LDA predicts that Ge2SiC (space group P3m1) (at 8 GPa) has a volume per atom of 16.0 Å³/atom.

PBE predicts that tetragonal barium peroxide has a softest optical mode frequency at q = 0 (negative if unstable) of 134.0 cm⁻¹.

PBE gives TiCoAl2 (space group Fm-3m) a volume per atom of 13.9 Å³/atom.

LDA (VWN) gives ZrMoN2 (space group R-3m) (uniaxially strained by +4.5% along [1-100]) an electronic DOS in a window of about ±0.2 eV centered on the Fermi energy of 0.625 states/eV per atom and a mean magnitude of the group velocity on the Fermi surface of 3.762 10⁵ m/s.

PBEsol gives AlScN2 (space group P3m1) a density of 4.260 g/cm3, an average nearest-neighbour interatomic distance of 2.117 Å, a lattice constant a of 3.026 Å, a c lattice constant of 14.74 Å and an Al-site bond length averaged over the 6 nearest neighbours of 2.086 Å.

MACE-MPA-0 (machine-learned potential) predicts that LaLuO3 (lanthanum lutetium oxide) (space group P3m1) (remark: without LO-TO splitting) has a highest optical phonon frequency at Γ of 504 cm⁻¹.

r²SCAN gives Cd6S5Se (space group P3m1) an enthalpy of formation of -0.81 eV per atom.

PBEsol gives HfTiN2 (space group P4/mmm) (at 6 GPa) a lattice constant a of 3.074 Å, a c lattice constant of 4.334 Å, a density of 10.31 g/cm3, an average nearest-neighbour interatomic distance of 2.167 Å, a minimum first-shell coordination distance d_min of Hf of 2.167 Å and a longest Hf bond length in the first coordination shell of 2.174 Å.

PBE gives Al3SbPAs (space group P3m1) a volume per atom of 24.7 Å³/atom.

rSCAN predicts that WS3 (space group P6/mmm) (remark: doubtful: it includes the strain energy of another functional's geometry) has a relative energy vs. the P4/nmm polymorph of 47.90 meV per atom.

PBE predicts that Co5Pd3Pb2Ge2 (space group Pmm2) (at 4.5 GPa) has a magnetic moment of 0.22 μB/atom.

PBE0@PBE gives alpha-Si3N4 (space group P31c) a calculated energy gap of 6.77 eV. Measurements on it find an optical gap of 5.6 eV (powder, diffuse reflectance edge).

r²SCAN gives PbSi2 (space group P3m1) a volume per atom of 26.2 Å³/atom.

mBJ predicts that GaAlP2 (space group Cm) (uniaxially strained by +2.4% along [010]) has an effective mass of electrons of 0.37 m₀.

HSE06@PBE gives Zr3Si5C8 (space group P-4) (+0.5% biaxial strain parallel to (100)) a calculated lowest direct band-gap energy E_dir of 1.147 eV.

r²SCAN gives TaSiC2 (space group R3m) a volume per atom of 12.3 Å³/atom.

RPBE gives K2ClBr (space group P4/mmm) an effective mass of electrons of 0.45 m₀.

PBE gives InGaP2 (space group Cm) (+1.5% uniaxial strain along [100]) a volume per atom of 23.7 Å³/atom.

rSCAN predicts that MgZn2Se3 (space group P3m1) has a volume per atom of 23.8 Å³/atom.

PBE gives 24R-silicon carbide (space group R3m) an enthalpy of formation of -0.27 eV per atom. As measured, SiC (β, cubic, F-43m) has a formation enthalpy of -65.3 kJ/mol (298 K).

r²SCAN gives CsMoF3 (space group Pm-3m) an electronic DOS in a window of about ±0.2 eV centered on the Fermi energy of 0.155 states/eV per atom, a spin polarisation of the electronic states near the Fermi level of 100 % and a maximum local spin moment of 3.451 μ_B.

PBEsol predicts that SrHgTe2 (space group R-3m) has an enthalpy of formation of -0.74 eV per atom.

PBE predicts that InGaAl2O6 (space group R3) (-3% uniaxial strain along [11-20]) has an effective mass of electrons of 0.30 m₀.

WC predicts that Ti4CrN5 (space group R-3m) (at 12 GPa) has an electronic DOS in a window of about ±0.2 eV centered on the Fermi energy of 0.420 states/eV per atom, a spin polarisation of the electronic states near the Fermi level of -0.93 % and a maximum local spin moment of 1.829 μ_B.

r²SCAN predicts that weberite-type Y3TaO7 (space group C2221) has an orientationally averaged effective hole mass (harmonic average) of 1.894 m₀.

Stillinger-Weber (force field) predicts that CdZn3Se2Te2 (space group Pm) ((001) biaxial strain, ε∥ = +2.4%, ε⊥ = 0) has a ΔE vs. the undeformed cell of 13.46 meV per atom and a mean in-plane normal stress in the tension-positive convention of 3.175 GPa.

PBEsol gives Fe2SeTe (space group Pmmn) a magnetic moment of 0.79 μB/atom.

PET-MAD-S 1.6 (machine-learned potential) predicts that kotoite-type Mg3B2O6 (-1.5% biaxial strain parallel to (010)) has a volume per atom of 9.1 Å³/atom. Measurements on unstrained Mg3B2O6 (Pnnm) find a volume of 9.29 Å³/atom (diffraction).

GFN1-xTB (tight binding) predicts that wurtzite indium(III) arsenide (space group P63mc) has a softest optical mode frequency at q = 0 (negative if unstable) of 15.29 cm⁻¹.

Stillinger-Weber (force field) predicts that Cd2STe (space group P3m1) has a GH of 26.17 GPa, a VRH-averaged elastic modulus E of 66.59 GPa, a stiffness matrix element C11 of 81.09 GPa, a stiffness matrix element C12 of 31.33 GPa, a stiffness matrix element C13 of 29.95 GPa and a stiffness matrix element C33 of 94.61 GPa.

LDA predicts that In4GaAlSb6 (space group Cm) has an enthalpy of formation of -0.10 eV per atom.

GW (G0W0 from PBE) gives tetragonal perovskite barium titanium oxide (+2% biaxial strain parallel to (001)) a calculated energy gap of 3.16 eV. Experiment gives unstrained BaTiO3 (tetragonal, P4mm) a band gap of 3.2 eV.